DFT results

Crystal  Symmetry  experimental value  Theory  Remark  Isotropic aggregate VP [km/s]  Transverse acoustic velocity vT in polycrystalline form [km/s]  θD from elastic constants [K]
cubic Fe2HfV  Fm-3m  -  PBEsol  -  5.095  2.336  332.4
tetragonal IrMn  P4/mmm  -  PBE  not the ground state  5.732  3.420  480.0
antiperovskite CInSc3  -  -  RPBE  -  6.647  4.207  512.3
Pd  Fm-3m  longitudinal speed of sound = 4.68 km/s, transverse speed of sound = 1900 m/s (fcc), Debye temperature = 274 K (bulk value)  MACE-MPA-0 (machine-learned potential)  -  4.215  2.016  270.6
vacancy-ordered double perovskite Cl6HfRb2  -  -  PET-OMat-S+D3(BJ) (machine-learned potential)  -  2.463  1.312  142.2
Mn3Ni  Pm-3m  -  PET-OMat-S (machine-learned potential)  -  5.842  3.320  489.9
hexagonal diamond Si  -  Si (Fd-3m): transverse speed of sound = 5.34 km/s; Si (cubic, Fd-3m): longitudinal speed of sound = 9 km/s; Si (diamond, Fd-3m): Debye temperature = 625 K (mean value)  PBEsol  -  8.668  5.108  620.3
rock-salt LaS  -  Debye temperature = 276 K (NaCl type, calorimetric, from specific heat at helium temperatures)  PET-OMAD-S (machine-learned potential)  -  4.952  2.261  260.6
orthorhombic AlGa2In2P5  C222  -  PET-OMat-S+D3(BJ) (machine-learned potential)  -  5.567  3.086  364.0
L21 AlFe2Mn  -  -  SevenNet-l3i5 (machine-learned potential)  not the ground state  6.205  3.026  448.8
cubic perovskite F3KMn  -  longitudinal speed of sound = 5.581 km/s (perovskite, single crystal, 298 K, Hill average of single-crystal constants, ultrasonic pulse), transverse speed of sound = 3.08 km/s (perovskite structure, polycrystal), Debye temperature = 418 K (295 K, from elastic constants)  MACE-MPA-0 (machine-learned potential)  not the ground state  5.543  3.061  406.0
L12 MnNi3  -  -  MEAM (force field)  -  5.638  2.895  430.4
cubic Cd2O7Ta2  Fd-3m  -  MACE-MPA-0 (machine-learned potential)  -  5.896  3.253  455.9
rock-salt ScN  Fm-3m  Debye temperature = 721 K  rVV10  -  9.799  6.062  879.1
rhombohedral AgZn  R-3m  AgZn (Pm-3m): Debye temperature = 217.1 K (polycrystal, calorimetric, adiabatic calorimetry)  PBEsol  -  4.027  1.800  243.2
cubic PbTiO3  Pm-3m  PbTiO3 (P4mm): Debye temperature = 337 K (polycrystal, calorimetric, specific heat)  MACE-MPA-0 (machine-learned potential)  -  6.067  3.335  476.2